First-principles data

A (010) slab of ordered Zr0.5Ti0.5O2 (Pc) (film thickness 14.9 Å) was studied in hybrid DFT (HSE06), where its ionization energy equals 8.20 eV. Within SCAN, a (11-20) slab of rhombohedral Al4C3 (film thickness 8.3 Å) is found to have an ionization energy of 4.92 eV. Within HSE06@PBE, a (100) slab of HfGeO4 (I-4m2) (film thickness 5.7 Å) is found to have an ionization energy of 7.69 eV. Within DFT (PBEsol), a (100) slab of α-PbO2 (Pbcn) (film thickness 10.1 Å) is found to have an ionization energy of 7.75 eV. Within PBE+D3(BJ), the (100) surface of InGaN2 (Pmn21) (5.1 Å film) is found to have an ionization energy of 5.33 eV. A slab cut parallel to the (11-20) plane of ordered Ga0.5Al0.5N (approx. thickness 8 Å, In instead of the outermost Ga) was studied in RPBE, where its ionization energy equals 5.05 eV. A 2D slab of BiSbTe3 (R3m) (2-layer-thick film) was studied in r²SCAN+D3(BJ) (remark: doubtful), where its ionization energy equals 5.11 eV. A (100) slab of ZrO2 (P42/nmc) (film thickness 9.1 Å) was studied in vdW-DF, where its ionization energy equals 5.18 eV. A 2D slab of rhombohedral MoS2 (2-layer-thick film) was studied in DFT-LDA (remark: doubtful), where its ionization energy equals 5.50 eV. As measured, MoS2 (2H monolayer, P63/mmc) has an ionisation energy of 6.02 eV (monolayer, UPS). A (001) slab of diamond cubic Si (8.2 Å film with H-terminated surfaces) was studied in DFT-LDA, where its ionization energy equals 5.23 eV. Within HSE06@PBE, a sheet of WMoS4 (Pmma) (1 layer) is found to have an ionization energy of 5.99 eV. Within DFT (PBE), the (11-20) surface of wurtzite SiGe (P63mc) (11.9 Å film, hydrogen-capped) is found to have an ionization energy of 4.52 eV. A (0001) slab of α-quartz SiO2 (P3121) (film thickness 5.5 Å) was studied in DFT (PBE), where its ionization energy equals 8.29 eV. When SiO2 (amorphous) is measured, the ionisation energy is 9.4 eV. A (100) slab of ordered Hf0.5Ti0.5O2 (C2/m) (film thickness 10.0 Å) was studied in DFT (PBEsol), where its ionization energy equals 6.04 eV. Within DFT (PBEsol), a (001) slab of pseudobrookite MgTi2O5 (film thickness 10.1 Å) is found to have an ionization energy of 6.17 eV. Within HSE06@PBE, a 2D slab of ordered In0.5Ga0.5S (R3m) (4-layer-thick film) (remark: doubtful) is found to have an ionization energy of 5.62 eV. A (11-20) slab of wurtzite GaSb (P63mc) (film thickness 4.4 Å) was studied in DFT (PBE), where its ionization energy equals 5.11 eV. Experiment gives GaSb (F-43m) an ionisation energy of 4.91 eV. A (11-20) slab of Sc2CSe (R-3m) (film thickness 3.5 Å) was studied in revPBE, where its ionization energy equals 3.98 eV. A 2D slab of 2H-WS2 (P63/mmc) (4-layer-thick film) was studied in rev-vdW-DF2, where its ionization energy equals 5.39 eV. Measurements on WS2 (R3m) find an ionisation energy of 5.74 eV (film, 1 layer). A 2D slab of 1T-SnSe2 (P-3m1) (3-layer-thick film) was studied in DFT-LDA, where its ionization energy equals 6.01 eV. Within DFT (PBE), a (11-20) slab of In5NAs4 (R3m) (film thickness 4.2 Å) is found to have an ionization energy of 5.23 eV. Within optB88-vdW, a 2D slab of ordered BiBr1.5Cl1.5 (remark: doubtful) is found to have an ionization energy of 7.70 eV. Within PBE+D3(BJ), a sheet of Bi4SSeTe4 (C2/m) (2 layers) is found to have an ionization energy of 5.10 eV. Within DFT (PBEsol), a (110) slab of SrMgSe2 (P4/mmm) (film thickness 8.9 Å) is found to have an ionization energy of 4.54 eV.